## SrFe₂Si₂O₈ [P-3, trigonal]
r²SCAN+U results
max. atomic moment: 3.77 μ_B
magnetic polarization J: 0.00 T
E(lowest non-FM order) − E(FM): -3 meV per magnetic atom

## CeRu₂Ge₂ [I4/mmm, tetragonal]
r2SCAN results
max. atomic moment: 0.90 μ_B
magnetic polarization J: 0.12 T
magnitude of the spin polarisation of the Fermi-level density of states: 32 %
measured: ordered moment = 1.96 μB (for Ce), saturation moment per atom = 0.38 μB (ThCr2Si2 type, spontaneous moment, approximate)

## Ba₃V₄O₁₂ [Cmm2, orthorhombic]
r²SCANh results
max. atomic moment: 0.66 μ_B
magnetic polarization J: 0.00 T
E(lowest non-FM order) − E(FM): -25 meV per magnetic atom

## Cr8NiZn [P4mm]
PBE results
max. atomic moment: 1.77 μ_B
magnetic polarization J: 0.01 T
magnitude of the spin polarisation of the Fermi-level density of states: 26 %

## YMn2Co3 [P6/mmm]
r2SCAN results
max. atomic moment: 3.35 μ_B
magnetic polarization J: 1.44 T
magnitude of the spin polarisation of the Fermi-level density of states: 52 %
E(lowest non-FM order) − E(FM): 103 meV per magnetic atom

## YFeGa₄ [Pmma, orthorhombic]
r2SCAN results
max. atomic moment: 1.72 μ_B
magnetic polarization J: 0.00 T
magnitude of the spin polarisation of the Fermi-level density of states: 0.0 %
E(lowest non-FM order) − E(FM): -71 meV per magnetic atom

## FrCoFeO₄ [F-43m, cubic]
r²SCAN+U results
max. atomic moment: 3.54 μ_B
magnetic polarization J: 0.00 T
E(lowest non-FM order) − E(FM): -618 meV per magnetic atom

## CrSeF [I4/m, tetragonal]
PBE results
max. atomic moment: 2.64 μ_B
magnetic polarization J: 0.65 T
E(lowest non-FM order) − E(FM): 0.1 meV per magnetic atom

## Tl₄MnS₃ [P-3m1, trigonal]
r2SCAN results
max. atomic moment: 4.39 μ_B
magnetic polarization J: 0.00 T
E(lowest non-FM order) − E(FM): -8 meV per magnetic atom

## Ni₂PdSe₂ [I4/mmm, tetragonal]
r2SCAN results
remark: the magnetic order is undecided
max. atomic moment: 0.22 μ_B
magnetic polarization J: 0.08 T
magnitude of the spin polarisation of the Fermi-level density of states: 1 %

## V₄SeS₃ [P6₃/mmc, hexagonal]
r2SCAN results
max. atomic moment: 2.29 μ_B
magnetic polarization J: 0.00 T
E(lowest non-FM order) − E(FM): -311 meV per magnetic atom

## kappa-carbide Co₃AlC
r2SCAN results
max. atomic moment: 0.99 μ_B
magnetic polarization J: 0.65 T
magnitude of the spin polarisation of the Fermi-level density of states: 5 %
E(lowest non-FM order) − E(FM): 19 meV per magnetic atom